Computed values

When CrSb2S4Br [C2/m, no. 12] is calculated with r2SCAN, the largest atomic moment is 2.78 μB, the magnetisation is 0.00 T and the lead of parallel spins over the best other order is -2 meV per magnetic atom.
We ran r2SCAN on Ni2Pt [I41/amd] and found that its largest atomic moment is 0.96 μB, its magnetisation is 0.66 T, its size of the spin polarisation at Fermi level is 80 % and its lead of parallel spins over the best other order is 40 meV per magnetic atom.
We ran r²SCAN+rVV10 on PtY4S2 [Cmcm, no. 63] (remark: the magnetic order is undecided) and found that its largest atomic moment is 0.04 μB, its magnetisation is 0.03 T and its size of the spin polarisation at Fermi level is 6 %.
In experiments on Mn5Ge3 (P63/mcm), the ordered moment is 2.82 μB (hexagonal D8_8 (Mn5Si3 type), single crystal, for Mn, 2 K, isothermal dc magnetization) and the saturation magnetisation is 1.343 T (bulk material). When Mn5Ge3 [P6_3/mcm, no. 193] is calculated with r2SCAN, the largest atomic moment is 3.47 μB, the magnetisation is 1.60 T, the size of the spin polarisation at Fermi level is 10 % and the lead of parallel spins over the best other order is 13 meV per magnetic atom.